Q: What does PBEsol give for rhombohedral GaAlO3 in R-3, rhombohedral (R-3-type order, 38% pairs of dissimilar atoms)?
A: The mass per unit volume is 5.256 g/cc, the nearest-neighbor distance averaged over all atoms is 1.878 Å, the a-axis length is 4.888 Å and the unit-cell edge length c is 26.51 Å.

Task: estimate the SevenNet-l3i5 (machine-learned potential) result for Gd2AuSn4 in P-4m2.
Answer: cell volume per atom 27 A^3/atom

Q: What does r2SCAN give for rhombohedral ZrTa4C5 in R-3m, rhombohedral?
A: The cell volume per atom is 11 A^3/atom.

Task: estimate the PBEsol result for tetragonal Ba2LaAg3O6 in P4/mmm, tetragonal ((110) biaxial strain, ε = +3%).
Answer: calculated band-gap energy 0.0 eV

Task: estimate the HSE06@PBE result for MgCdZn2Te4 in Cm (-0.75% biaxial strain in the (001) plane).
Answer: calculated minimum direct band gap 2.004 eV

Task: estimate the MACE-MPA-0 (machine-learned potential) result for chalcopyrite MgSiP2.
Answer: cell volume per atom 21 A^3/atom
Experiment gives it a volume of 20.65 Å³/atom (diffraction).

Task: estimate the PBE+D3 result for InAlGe in P63/mmc.
Answer: cell volume per atom 23 A^3/atom

Q: What does PBE give for monoclinic AlRh in C2/m, monoclinic?
A: The DOS near E_F (about ±0.2 eV) is 0.507 states/eV per atom and the ⟨v_F⟩ is 5.074 10⁵ m/s.

Q: What does PBEsol give for rhombohedral LiBiO3 in R-3c, rhombohedral?
A: The polycrystalline shear modulus in the Voigt-Reuss-Hill approximation is 64.24 GPa, the Hill Young's modulus E_H is 162.7 GPa, the second-order elastic constant C11 is 206.3 GPa, the second-order elastic constant C12 is 76.16 GPa and the second-order elastic constant C13 is 79.12 GPa.

Q: What does PBE give for trigonal CdZn5O6 in P31m, trigonal (using the MgZn5O6 cell parameters)?
A: The calculated band-gap energy is 0.5 eV.

Task: estimate the SevenNet-l3i5 (machine-learned potential) result for trigonal ordered In0.5Ga0.5P0.5As0.5 in P3m1, trigonal ((0001) biaxial strain, ε = +3%).
Answer: cell volume per atom 26 A^3/atom

Task: estimate the PBE result for tetragonal Li2CaGeO4 in I-42m, tetragonal (-1.5% biaxial strain parallel to (001), zero out-of-plane strain).
Answer: CBM effective mass 0.48 mₑ

Task: estimate the PBE0 result for Janus SnSSe.
Answer: calculated minimum direct band gap 2.602 eV

Q: What does r²SCAN+SOC give for TaMoW2 in P2/m?
A: The DOS near E_F (about ±0.2 eV) is 0.344 states/eV per atom and the ⟨v_F⟩ is 7.479 10⁵ m/s.

Q: What does r2SCAN give for tetragonal La3V3Tl2C2 in P-4m2, tetragonal?
A: The DOS near E_F (about ±0.2 eV) is 0.376 states/eV per atom, the degree of spin polarisation around E_F is 60.92 % and the maximum local spin moment is 2.434 μB.

Task: estimate the SevenNet-l3i5 (machine-learned potential) result for tetragonal ordered Ba0.5Ca0.5FeO3 in P4/mmm, tetragonal (remark: without LO-TO splitting).
Answer: highest phonon wavenumber at q = 0 (without LO–TO splitting) 471 1/cm

Q: What does MACE-MPA-0 (machine-learned potential) give for tetragonal ordered Cd0.25Zn0.75O in P4/mmm, tetragonal?
A: The second-order elastic constant C44 is 60.47 GPa.

Q: What does HSE06 give for a 2D sheet of ZnGa2Se4 (using the ZnGa2S4 cell parameters)?
A: The E_vac − E_VBM is 4.8 eV.

Task: estimate the PBEsol+SOC result for TeSe in P4/mmm.
Answer: cell volume per atom 26 A^3/atom

Task: estimate the LDA result for trigonal HfSn3S2Se6 in P3m1, trigonal ((0001) biaxial strain, ε = +0.8%).
Answer: hole effective mass (harmonic mean over directions) 0.554 mₑ, E(ε) − E(0) 1.189 meV per atom and mean in-plane stress σ_∥ (positive = tensile) 1.009 GPa

Q: What does PBE give for monoclinic HfGeSiO6 in P2, monoclinic?
A: The calculated band-gap energy is 4.2 eV.

Q: What does PBE give for hexagonal Ni2In in P63/mmc?
A: The cell volume per atom is 14 A^3/atom.
In experiments on it, the volume is 13.56 Å³/atom (diffraction).

Q: What does PET-OMat-S (machine-learned potential) give for monoclinic ordered MgS0.8Se0.2 in Cm, monoclinic (remark: without LO-TO splitting)?
A: The highest phonon wavenumber at q = 0 (without LO–TO splitting) is 359 1/cm.

Task: estimate the HSE06@PBE result for orthorhombic BaSnZr2O6 in Pmm2, orthorhombic.
Answer: calculated minimum direct band gap 4.202 eV

Task: estimate the PBEsol result for Cd5S4Se in R3m (+1.6% biaxial strain in the (10-10) plane).
Answer: E(ε) − E(0) 2.862 meV per atom and mean in-plane stress σ_∥ (positive = tensile) 1.253 GPa

Q: What does r2SCAN give for hexagonal HfC in P63/mmc, hexagonal (at 10 GPa)?
A: The cell volume per atom is 13 A^3/atom.

Task: estimate the PET-OMAD-S (machine-learned potential) result for trigonal Sc3In2AlN6 in P3m1, trigonal.
Answer: polycrystalline shear modulus in the Voigt-Reuss-Hill approximation 126.7 GPa, Hill Young's modulus E_H 311.3 GPa, second-order elastic constant C11 375.6 GPa, second-order elastic constant C12 113.8 GPa, second-order elastic constant C13 86.49 GPa and second-order elastic constant C33 394.7 GPa

Task: estimate the PBE result for orthorhombic Pr2NiC4 in Ibam, orthorhombic.
Answer: cell volume per atom 15 A^3/atom

Task: estimate the r2SCAN result for a 2D sheet of Sc2Sn2S5.
Answer: nearest-neighbor distance averaged over all atoms 2.688 Å, vertical height h between the lowest and highest atoms 12.79 Å, a-axis length 3.878 Å and average nearest-neighbor distance at the 6-coordinate Sn site 2.871 Å

Task: estimate the PBEsol result for rhombohedral NbMoAl10 in R-3, rhombohedral (uniaxial strain ε = -1% along [0001]).
Answer: average transverse strain 0.260 %

Task: estimate the GFN1-xTB (tight binding) result for hcp Ir ((0001) biaxial strain, ε = -3%).
Answer: cell volume per atom 15 A^3/atom
Measurements on unstrained Ir (Fm-3m) find a volume of 14.15 Å³/atom (diffraction).

Task: estimate the HSE06@PBE result for Cd2SSe in P3m1.
Answer: calculated minimum direct band gap 1.485 eV